{"compound": "LiPF6", "space_group": "R-3", "system": "+3% biaxial strain in the (0001) plane", "method": "PBE+D4", "mean atomic volume [Å^3/atom]": 12}
{"compound": "WTi3O8", "space_group": "C2/m", "method": "LDA", "remark": "doubtful", "mean atomic volume [Å^3/atom]": 10}
{"compound": "In8PAs7", "space_group": "R3, No. 146", "method": "PET-OMat-S+D3(BJ) (machine-learned potential)", "mean atomic volume [Å^3/atom]": 25}
{"compound": "WO3", "space_group": "Pm-3m", "system": "+0.8% biaxial strain in the (111) plane", "experiment": "unstrained WO3 (P21/c): volume = 13.24 Å³/atom (diffraction)", "method": "PET-OMAD-S (machine-learned potential)", "mean atomic volume [Å^3/atom]": 14}
{"compound": "LaTi3Si4", "space_group": "Pm", "system": "-3.6% biaxial strain in the (010) plane", "method": "LDA", "mean atomic volume [Å^3/atom]": 16}
{"compound": "Mn3WO6", "space_group": "R3, No. 146", "experiment": "Mn3WO6 (R-3): volume = 11.96 Å³/atom (diffraction)", "method": "PET-OMat-S (machine-learned potential)", "mean atomic volume [Å^3/atom]": 12}
{"compound": "1:2 ordered perovskite barium magnesium niobate", "experiment": "volume = 13.64 Å³/atom (diffraction)", "method": "PBEsol", "mean atomic volume [Å^3/atom]": 14}
{"compound": "GaB2AsSb2", "space_group": "Imm2, No. 44", "method": "PBE", "mean atomic volume [Å^3/atom]": 20}
{"compound": "Pd2Te2SeS", "space_group": "P3m1, No. 156", "system": "P3m1 ordering, 25% unlike pairs", "method": "LDA", "mean atomic volume [Å^3/atom]": 20}
{"compound": "SiSn", "space_group": "P63mc", "system": "+0.5% biaxial strain in the (0001) plane", "method": "optB88-vdW", "mean atomic volume [Å^3/atom]": 29}
{"compound": "MnCoNi6", "space_group": "P4/mmm, No. 123", "system": "-0.5% strain applied along the [001] axis", "method": "PBE", "mean atomic volume [Å^3/atom]": 11}
{"compound": "GeSi3", "space_group": "P-6m2, No. 187", "system": "biaxial ε_∥ = +0.75%, (11-20) plane", "method": "PBEsol", "mean atomic volume [Å^3/atom]": 21}
{"compound": "HfSnS4", "space_group": "P2/m, No. 10", "method": "PET-MAD-S 1.6+D3(BJ) (machine-learned potential)", "mean atomic volume [Å^3/atom]": 23}
{"compound": "cubic strontium titanate", "experiment": "volume = 11.85 Å³/atom (diffraction)", "method": "PET-OMAD-S+D3(BJ) (machine-learned potential)", "mean atomic volume [Å^3/atom]": 12}
{"compound": "SnHfO4", "space_group": "P-42_1m, No. 113", "system": "-3% strain applied along the [110] axis", "method": "r2SCAN", "mean atomic volume [Å^3/atom]": 12}
{"compound": "NdPd2Si2", "space_group": "I4/mmm, No. 139", "system": "biaxial ε_∥ = +0.8%, (001) plane", "method": "PBEsol", "mean atomic volume [Å^3/atom]": 17}
{"compound": "RhNiAl2", "space_group": "P4/mmm", "method": "PBEsol", "mean atomic volume [Å^3/atom]": 12}
{"compound": "InAlBi2", "space_group": "P-4m2, No. 115", "system": "biaxial ε_∥ = +1.6%, (001) plane", "method": "PET-MAD-S 1.6 (machine-learned potential)", "mean atomic volume [Å^3/atom]": 36}
{"compound": "Ag2NiSn", "space_group": "Fm-3m, No. 225", "system": "under 6 GPa", "method": "PBEsol", "mean atomic volume [Å^3/atom]": 16}
{"compound": "Sc2ZrNbAg4", "space_group": "Pmm2, No. 25", "method": "r2SCAN", "mean atomic volume [Å^3/atom]": 19}
{"compound": "CuAu-ordered InGaSb2", "space_group": "P-4m2, No. 115", "method": "r2SCAN", "mean atomic volume [Å^3/atom]": 32}
{"compound": "RbLiCu2Te2", "space_group": "P-3m1, No. 164", "method": "WC", "mean atomic volume [Å^3/atom]": 24}
{"compound": "Hf2TiNiSi4", "space_group": "Pm, No. 6", "method": "r2SCAN", "mean atomic volume [Å^3/atom]": 16}
{"compound": "Ti4SiGe3", "space_group": "Cm, No. 8", "method": "MACE-MPA-0 (machine-learned potential)", "mean atomic volume [Å^3/atom]": 17}
{"compound": "CdZnW2O8", "space_group": "P2, No. 3", "method": "PET-OMat-S (machine-learned potential)", "mean atomic volume [Å^3/atom]": 12}
{"compound": "Nb5Ge3", "space_group": "I4/mcm, No. 140", "method": "PBE", "mean atomic volume [Å^3/atom]": 17}
{"compound": "YGaInN3", "space_group": "P3m1, No. 156", "method": "r2SCAN+rVV10", "mean atomic volume [Å^3/atom]": 12}
{"compound": "NbZrSiO6", "space_group": "P3m1, No. 156", "method": "PBE", "mean atomic volume [Å^3/atom]": 10}
{"compound": "monoclinic Cr3Se4", "space_group": "C2/m, No. 12", "system": "+2% strain applied along the [010] axis", "method": "MS2", "mean atomic volume [Å^3/atom]": 20}
{"compound": "NiAs-type aluminum phosphide", "space_group": "P6_3/mmc, No. 194", "system": "biaxial ε_∥ = +0.5%, (0001) plane", "method": "GFN1-xTB (tight binding)", "mean atomic volume [Å^3/atom]": 18}
{"compound": "Cd2SSe", "space_group": "P-4m2, No. 115", "method": "revPBE", "mean atomic volume [Å^3/atom]": 29}
{"compound": "Cd4Pb2S5Te", "space_group": "P3m1, No. 156", "method": "PET-MAD-S 1.6+D3(BJ) (machine-learned potential)", "mean atomic volume [Å^3/atom]": 29}